Simulation summary

Formula & Symmetry & Case & Method & Remark & Result & experiment \\
\hline
tetragonal Ti2CN & P4/mmm & -0.8% uniaxial strain parallel to [100] & DFT (PBE) & - & softest optical mode frequency at q = 0 (negative if unstable) 287.0 cm-1 & - \\
trigonal TaW & P3m1 & - & DFT (r2SCAN) & - & enthalpy of formation 0.35 eV atom⁻¹ & - \\
hexagonal ordered InSe0.5S0.5 & P-6m2 & - & PET-MAD-S 1.6+D3(BJ) (machine-learned potential) & - & K0 31 GPa & - \\
rhombohedral BiMn2ScO6 & R3 & -2.4% biaxial (0001) strain at constant perpendicular cell length & LDA+U & - & computed E_gap 0.36 eV & - \\
trigonal ordered Sc0.5Al0.5N & P3m1 & - & GW (G0W0@LDA) & - & computed Eg^dir 4.518 eV & - \\
trigonal K2PtC2 & P-3m1 & - & DFT (PBEsol) & doubtful & direction-averaged hole mass mh (harmonic mean) 0.459 mₑ & - \\
AlB2-type ZrB2 & - & +1.2% uniaxial strain parallel to [11-20] & DFT (PBE) & - & volume 10.4 Å3/atom & unstrained ZrB2 (P6/mmm): volume 10.18 Å³/atom (diffraction) \\
hexagonal WSeTe & P-6m2 & - & PBE+D3(BJ) & - & volume 21.8 Å3/atom & - \\
monoclinic Ti6CN5 & P2/m & +3% strain along [010], no Poisson relaxation & DFT-LDA & doubtful: the average over energy may be far from the value at the Fermi level itself, and can even change the other way & D(E) averaged from about 0.4 eV below to about 0.4 eV above EF 0.408 states/eV per atom & - \\
trigonal GaAlNP & P3m1 & (0001) biaxial strain, ε = +1% & DFT (PBEsol) & - & softest optical mode frequency at q = 0 (negative if unstable) 116.1 cm-1 & - \\
tetragonal ordered Cd0.5Zn0.5S & P-4m2 & - & BLYP & - & computed E_gap 1.25 eV & - \\
trigonal Al2GaN3 & P3m1 & - & DFT (r2SCAN) & - & volume 10.7 Å3/atom & - \\
orthorhombic ordered In0.2Ga0.4Al0.4Sb & Imm2 & - & HSE06@PBE & - & computed E_gap 0.74 eV & - \\
TiRu2Cu & P4/mmm & - & DFT (PBE) & doubtful: it includes the strain energy of another functional's geometry & enthalpy of formation -0.12 eV atom⁻¹ & - \\
trigonal CaMn2PAs & P3m1 & - & DFT (PBE) & without LO-TO splitting & highest Γ-point phonon frequency 340 cm-1 & - \\
tetragonal MnFe2Ni9 & P4/mmm & - & DFT (r2SCAN) & - & magnetic moment per atom 1.36 Bohr magnetons per atom & - \\
triclinic GeSSe & P1 & - & DFT (PBEsol) & - & conduction-band effective mass 0.73 mₑ & - \\
L10 FeNi & P4/mmm & - & DFT (PBE) & - & D(E) averaged from about 0.2 eV below to about 0.2 eV above EF 0.618 states/eV per atom; spin polarization P close to the Fermi level -29.77 %; largest single-site spin moment (m_max) 2.531 Bohr magnetons & Fe0.5Ni0.5 (alloy, Fm-3m): ordered moment 2.54 μB (single crystal, for Fe, 300 K, disordered, neutron scattering) \\
L11 NiCu & - & - & DFT (PBE) & - & average electron speed at the Fermi level 3.362 10⁵ m/s & - \\
cubic SrCaDySbO6 & F-43m & - & DFT (PBE) & - & magnetic moment per atom 0.50 Bohr magnetons per atom & - \\
tetragonal RuNi & P4/mmm & using the RuIr cell parameters & MACE-MPA-0 (machine-learned potential) & without LO-TO splitting & highest Γ-point phonon frequency 115 cm-1 & - \\
AlBa2NbO6 & P4/mmm & - & DFT (r2SCAN) & - & volume 12.9 Å3/atom & - \\
trigonal B3PSb2 & P3m1 & +2% biaxial (0001) strain at constant perpendicular cell length & DFT-LDA & - & conduction-band effective mass 0.36 mₑ & - \\
hexagonal Ag2V3S6Te & P-62m & +2.4% uniaxial strain parallel to [1-100] & DFT-LDA & - & D(E) averaged from about 0.4 eV below to about 0.4 eV above EF 0.475 states/eV per atom & - \\
trigonal ordered MgS0.5Te0.5 & P3m1 & (11-20) biaxial strain, ε = -2.4% & GW (G0W0@PBE) & - & computed E_gap 2.68 eV & - \\
orthorhombic InCu3O2 & Pmma & - & DFT (r2SCAN) & - & unit-cell edge length b 5.776 angstrom; unit-cell edge length c 4.550 angstrom; D_calc 6.022 g cm⁻³; average nearest-neighbor distance 1.937 angstrom & - \\
wurtzite ZnS & P63mc & -3.6% uniaxial strain parallel to [11-20] & PBEsol+D3(BJ) & - & computed E_gap 2.38 eV & unstrained ZnS (2H, P63mc): band gap 3.91 eV (2 K, gap at Gamma) \\
NaLiTaNbO6 & R3 & +1% biaxial strain in the (10-10) plane & DFT (PBE) & - & unit-cell edge length c 14.07 angstrom; D_calc 5.601 g cm⁻³; average nearest-neighbor distance 1.978 angstrom; minimum distance from Ta to its nearest neighbors 1.905 angstrom; largest Ta–ligand distance in the first coordination shell 2.145 angstrom; strain component in the direction normal to (10-10) -0.570 % & - \\
tetragonal ordered CdS0.5Se0.5 & P-4m2 & +2% uniaxial strain parallel to [100] & DFT (PBEsol) & - & volume 26.3 Å3/atom & - \\
ZrPtSe4 & P2/c & +1% biaxial strain in the (100) plane, other dimensions held & rev-vdW-DF2 & - & computed E_gap 0.29 eV & - \\
cubic perovskite LiBaH3 & - & - & WC & - & computed Eg^dir 2.535 eV & - \\
rhombohedral ordered Cd0.5Zn0.5Te & R3m & - & bond-order (force field) & without LO-TO splitting & highest Γ-point phonon frequency 226 cm-1 & - \\